First-principles data

1. ScTi₂B₆ [P6/mmm]: PBE average volume per atom 9.0 Å3/atom
2. Mn₂F₅ [Cmcm]: r²SCAN+U average volume per atom 14.8 Å3/atom
3. purpurite (manganese(III) orthophosphate): r²SCAN+U+rVV10 average volume per atom 11.2 Å3/atom
4. KSrCl₃ [Pnma]: r2SCAN average volume per atom 31.7 Å3/atom
5. Rb₂CeF₆ [Cmcm]: r²SCAN+U average volume per atom 17.4 Å3/atom
6. cadmium difluoride [R-3m]: r²SCAN+rVV10 average volume per atom 13.3 Å3/atom; vs measured: CdF2 (Fm-3m): volume 13.03 Å³/atom (diffraction)
7. Rb3As [Fm-3m]: r²SCAN+rVV10 average volume per atom 36.5 Å3/atom
8. AlMoO₃ [R32]: r²SCAN+U average volume per atom 10.3 Å3/atom
9. double perovskite Sr₂CoTeO₆: r²SCAN+rVV10 average volume per atom 12.4 Å3/atom
10. BeH(NH₂) [I2₁2₁2₁]: r2SCAN average volume per atom 7.3 Å3/atom
11. Sn₂(BF₄)F₃ [P1]: r²SCAN+rVV10 average volume per atom 14.2 Å3/atom; vs measured: Sn2(BF4)F3 (P21/c): volume 16.80 Å³/atom (diffraction)
12. Fe₂(NH₃)₂Se₃ [R32]: r2SCAN average volume per atom 16.9 Å3/atom
13. KCd2InTe4 [I-42m]: PBE average volume per atom 40.4 Å3/atom
14. lanthanum monoxide [P-3m1]: PBE average volume per atom 23.9 Å3/atom
15. NH₅VSe₂O₇ [P2₁/m]: r2SCAN average volume per atom 10.3 Å3/atom; vs measured: volume 10.30 Å³/atom (diffraction)
16. La₃Sn₂Si [Cmcm]: r2SCAN average volume per atom 30.2 Å3/atom